PBEsol predicts that MoTa3 (space group Immm) (at 8 GPa) (remark: without LO-TO splitting) has a maximum zone-center phonon frequency (no LO-TO splitting) of 227 cm⁻¹.
r²SCAN predicts that As3Cs2Mg4Na2P (space group I4mm, tetragonal) has a minimum optical phonon frequency ω_min at the Γ point (imaginary modes negative) of 56.38 cm⁻¹, an average electronic part of the relative permittivity of 6.066 and a long-wavelength index of refraction (isotropic average) of 2.463.
PET-MAD-S 1.6 (machine-learned potential) predicts that NTaTi (space group P-3m1, trigonal) has a V/N of 13 Å³ per atom.
PBEsol+DMFT gives CoRuSi2Zr (space group I-4m2, tetragonal) a maximum long-time d-shell magnetic moment in the paramagnetic phase of 0.110 μ_B, a largest equal-time local magnetic moment of any d shell of 1.399 μ_B and a quasiparticle mass enhancement of 1.144.
CHGNet 0.3.0+D3(BJ) (machine-learned potential) gives alpha-AuF6O2 (at 2 GPa) (remark: without LO-TO splitting) a maximum zone-center phonon frequency (no LO-TO splitting) of 1832 cm⁻¹.
r2SCAN+SOC gives Ti6Zn2AlIn3 (space group I4mm) (remark: doubtful: it includes the strain energy of another functional's geometry) a mixing enthalpy with respect to P4/mmm Ti3ZnAl2 and P4/mmm Ti3ZnIn2 of 6.373 meV atom⁻¹.
r²SCAN gives Hf2Y (space group R-3m, rhombohedral) an electron-phonon resistivity at 300 K of 83 μΩ cm.
r²SCAN predicts that La2NiZn (space group Amm2, orthorhombic) has a V/N of 26 Å³ per atom.
HSE06 gives N2TiVW2 (space group Imm2, orthorhombic) a calculated bandgap of 0.0 eV.
optPBE-vdW predicts that B2NRh2Sr (space group I4/mmm, tetragonal) has a minimum optical phonon frequency ω_min at the Γ point (imaginary modes negative) of 123.2 cm⁻¹.
LDA gives Cr3S6V (space group R-3, rhombohedral) (remark: not the ground state) a magnetization M of 1.0 μ_B/atom. As measured, V0.25Cr0.75S1.5 (alloy, R-3) has a saturation moment per atom of 0.092 μB (5 K, SQUID).
PBEsol predicts that Al3NPAs (space group Imm2) (remark: without LO-TO splitting) has a maximum zone-center phonon frequency (no LO-TO splitting) of 508 cm⁻¹.